Simulation summary

Experiment gives unstrained AlP (F-43m) a smallest direct gap of 3.62 eV (experimental value from Madelung's handbook). HSE06 hybrid DFT gives zinc-blende aluminum phosphide (+1.2% shear deformation between [110] and [001]) a calculated minimum direct band gap of 4.146 eV.
In the lab, GeO2 (rutile, P42/mnm) shows a band gap of 4.68 eV. HSE06@PBE predicts that α-cristobalite GeO2 (P41212) has a calculated minimum direct band gap of 5.303 eV.
Experiment gives GaAl2N3 (alloy, P63mc) a band gap of 4.87 eV (film, optical transmittance and reflectance). GW (G₀W₀@PBE) gives GaAl₂N₃ (P3m1) (biaxial ε∥ = -1%, (0001) plane) a calculated minimum direct band gap of 4.473 eV.
GW (G₀W₀@PBE) gives NiSi₃P₄ (I4̄2m) a calculated minimum direct band gap of 0.793 eV.
B3LYP predicts that alpha-Zr₂N₂S (at a pressure of 8 GPa) has a calculated minimum direct band gap of 3.059 eV.
r2SCAN meta-GGA predicts that TiGeO₄ (Cmmm) (with the lattice vectors of SnGeO₄) has a calculated minimum direct band gap of 1.381 eV.
HSE06@PBE gives MgCdTe2 (P3m1) a calculated minimum direct band gap of 2.099 eV.
When unstrained SnS2 (P-3m1) is measured, the smallest direct gap is 2.88 eV (optical measurement). r²SCAN0 gives 1T-tin disulfide (biaxial ε∥ = -0.5%, (0001) plane) a calculated minimum direct band gap of 3.658 eV.